Simulation summary

1. ScPO4 in No. 82: PBEsol GH 13.81 GPa, VRH Young's modulus 36.55 GPa, C44 14.97 GPa, aggregate shear-wave velocity VS 2.780 km s⁻¹, Debye characteristic temperature from elastic data 332.6 K
2. AgCuSn2 in No. 58: SevenNet-0 (machine-learned potential) (remark: doubtful: it relaxed to a cell whose proportions differ from the given one's by over 8%) volume per atom 21.7 Å³ per atom
3. La3AgSiS7 in P63, -2.25% uniaxial strain along [0001]: r²SCAN calculated direct gap Eg,dir 2.361 eV
4. Pb3C2Ge in No. 156: PBE average DOS within approximately ±0.4 eV of the Fermi level 0.236 states/eV per atom
5. rutile SnO2 in No. 136, under biaxial strain of -0.75% in the (110) plane: r²SCAN (remark: without LO-TO splitting) highest Γ-point phonon frequency 781 1/cm [expt.: unstrained SnO2 (rutile, P42/mnm): highest zone-centre phonon 776 cm⁻¹ (B2g Raman)]
6. ZnCr2O4 in No. 141, under biaxial strain of +0.75% in the (001) plane: LDA conduction-band effective mass 0.87 m_0
7. Se2S in No. 5, under biaxial strain of -2% in the (001) plane: PBE+D3(BJ) lowest zone-center optical phonon frequency (negative if imaginary) 130.4 1/cm
8. ordered GaTe0.5Se0.5 in No. 156, P3m1 ordering, 17% unlike pairs: PBEsol+D3(BJ) (remark: doubtful: it includes the strain energy of another functional's geometry) ΔHf -0.37 eV/atom
9. rocksalt SnTe in No. 225: r²SCAN volume per atom 32.4 Å³ per atom [expt.: volume 31.55 Å³/atom (diffraction)]
10. NiGaAs in No. 216, at the lattice parameters of NiSiAs: PBE average DOS within approximately ±0.2 eV of the Fermi level 0.310 states/eV per atom, Fermi-surface average of vF 6.990 10⁵ m/s, max. atomic spin moment ms 0.000 Bohr magnetons
11. ordered Sn0.25Ge0.125Si0.625 in No. 8, -1% uniaxial deformation along [100]: PBE calculated energy gap 0.00 eV
12. ordered PdGe0.5Si0.5 in No. 31, under biaxial strain of -3% in the (010) plane: PBE average DOS within approximately ±0.2 eV of the Fermi level 0.225 states/eV per atom
13. diamond (C): optB86b-vdW Poisson's ratio (Hill) 0.076, empirically predicted hardness HV 77.75 GPa, polycrystalline longitudinal elastic wave velocity vl 17.90 km s⁻¹, aggregate shear-wave velocity VS 12.12 km s⁻¹, Debye characteristic temperature from elastic data 2205 K [expt.: Poisson's ratio 0.07 (diamond, CVD), microindentation hardness 8000 kgf/mm², or 78.45 GPa (diamond, 50 g load), longitudinal speed of sound 18 km/s (diamond, 293 K), transverse speed of sound 12300 m/s (diamond), Debye temperature 1860 K (diamond, approximate value)]
14. NbMo3Se8 in No. 6: LDA average DOS within approximately ±0.4 eV of the Fermi level 0.353 states/eV per atom
15. TiHfPTe2, 2D sheet: PBE work function 4.93 eV
16. PtBiSb in R3: LDA average DOS within approximately ±0.4 eV of the Fermi level 0.296 states/eV per atom
17. BiF3 in Fm-3m, started as P-43m: PBE+D3(BJ) E − E(Pnma) 233.6 meV atom⁻¹
18. TaCoAl10 in No. 148: PBEsol calculated energy gap 0.00 eV
19. AlNbO4 in No. 2: r²SCAN lowest zone-center optical phonon frequency (negative if imaginary) 86.85 1/cm, orientationally averaged electronic relative permittivity εr,∞ 4.147, mean long-wavelength refractive index 2.037
20. Al2NP in No. 115: r²SCAN volume per atom 14.8 Å³ per atom
21. Hf4TaN5 in No. 139: PBE (remark: doubtful) average DOS within approximately ±0.2 eV of the Fermi level 0.326 states/eV per atom
22. AsAl2BN4 in No. 6, under biaxial strain of -0.75% in the (001) plane: PBE calculated energy gap 1.32 eV
23. RbK2Cr8O17 in No. 8: PBE+U volume per atom 12.8 Å³ per atom
24. LiAg3O2 in No. 72, under biaxial strain of +0.75% in the (001) plane: PET-OMAD-S (machine-learned potential) strain energy 0.614 meV atom⁻¹, average in-plane stress (tensile positive) 0.961 GPa
25. GeSiCSn in P3m1, +1.6% biaxial strain in the (0001) plane: PBE strain energy 6.424 meV atom⁻¹, average in-plane stress (tensile positive) 3.269 GPa
26. rutile VO2 in P42/mnm, +2.4% biaxial strain in the (001) plane: WC average DOS within approximately ±0.2 eV of the Fermi level 0.523 states/eV per atom, spin polarisation in the vicinity of the Fermi level 81.78 %, max. atomic spin moment ms 0.980 Bohr magnetons
27. Hf4CoP in No. 124: PBE max. atomic spin moment ms 0.000 Bohr magnetons
28. FeRuCo2Ni2 in No. 6: PBEsol magnetic moment per atom 1.12 μB/atom
29. gamma-VH2: r²SCAN Fermi-surface average of vF 3.584 10⁵ m/s
30. Cd2HgBr3I3 in No. 119, under an applied pressure of 0.5 GPa: PBE+D3(BJ) volume per atom 32.5 Å³ per atom
31. AgTlSe2 in No. 166: PBEsol calculated energy gap 0.00 eV [expt.: AgTlSe2 (phase not stated): band gap 0.72 eV]
32. HfV3C4 in No. 12, at the lattice parameters of HfTi3C4: PBE average DOS within approximately ±0.2 eV of the Fermi level 0.577 states/eV per atom